Calculated properties

Q: What does PET-OMat-S (machine-learned potential) give for NbNi6Sn (space group P4/mmm)?
A: The compression modulus is 182 GPa.

Q: What does PET-OMat-S (machine-learned potential) give for MgAgZn2 (space group I-4m2)?
A: The compression modulus is 65 GPa.

Task: estimate the PET-OMAD-S (machine-learned potential) result for Y3GeTe2 (space group #164).
Answer: compression modulus 64 GPa

Task: estimate the PET-OMat-S (machine-learned potential) result for Hg3Zn3Se2S2Te2 (space group #8).
Answer: compression modulus 46 GPa

Task: estimate the PET-MAD-S 1.6 (machine-learned potential) result for Ta2NbWO6 (space group #146).
Answer: compression modulus 238 GPa

Task: estimate the PET-OMat-S (machine-learned potential) result for RbKS (space group #216).
Answer: compression modulus 17 GPa

Q: What does DFT (r2SCAN) give for antiperovskite La3AlN?
A: The compression modulus is 69 GPa.

Q: What does Stillinger-Weber (force field) give for ordered Hg0.25Zn0.75Se0.5Te0.5 (space group #156)?
A: The compression modulus is 63 GPa.

Task: estimate the PET-OMAD-S (machine-learned potential) result for Nb3W5 (space group #119).
Answer: compression modulus 237 GPa

Q: What does PET-OMat-S (machine-learned potential) give for TaMn4Pt (space group #216)?
A: The compression modulus is 217 GPa.

Q: What does PET-OMat-S (machine-learned potential) give for LiAlSe2 (space group #166)?
A: The compression modulus is 48 GPa.

Q: What does hybrid DFT (HSE06) give for HfPt2 (space group #139)?
A: The compression modulus is 205 GPa.

Task: estimate the DFT-PBEsol result for Ta5ZrCN2 (space group P3m1).
Answer: compression modulus 263 GPa

Task: estimate the MEAM (force field) result for CrCo3Ni (space group Cm).
Answer: compression modulus 195 GPa

Task: estimate the PET-OMAD-S (machine-learned potential) result for cristobalite-type BPO4 (space group I-4) (at 4 GPa).
Answer: compression modulus 69 GPa
In experiments on BPO4 (I-4), the bulk modulus is 56 GPa (powder, high-pressure X-ray diffraction).

Q: What does DFT-PBEsol give for Ga2Al2N3Sb (space group C2)?
A: The compression modulus is 126 GPa.